First-principles data

Crystal  Space group  System  expt.  Method  Remark  Calculated direct gap Eg^dir [eV]
orthorhombic Ag2GeS3  Cmc21  r²SCAN-relaxed geometry  smallest direct gap 2.13 eV (powder, UV-vis diffuse reflectance)  HISS  -  2.30
CdI2-type CoBr2  -  at the r2SCAN+U+rVV10 geometry  CoBr2 (P-3m1): band gap 3.0 eV (film, 1 layer, scanning tunnelling spectroscopy)  HSE06  -  3.54
rock-salt CaSe  Fm-3m  at the r2SCAN+rVV10 geometry  smallest direct gap 4.9 eV  G₀W₀@r2SCAN, plus r2SCAN's shift by spin-orbit coupling  -  4.91
Cs2SnI6 double perovskite  -  at the r2SCAN+rVV10 geometry  -  GLLB-SC  -  0.61
orthorhombic BiO(IO3)  Pca21  at the r2SCAN+rVV10 geometry  -  r2SCANh  -  3.74
YAP (YAlO3)  -  -  -  HSEsol  -  7.44
tetragonal La10OSe14  I41/acd  at the r2SCAN+rVV10 geometry  -  HSE06  -  2.32
CaI2  P-3m1  -  -  AM05  it relaxed far from the starting structure  4.40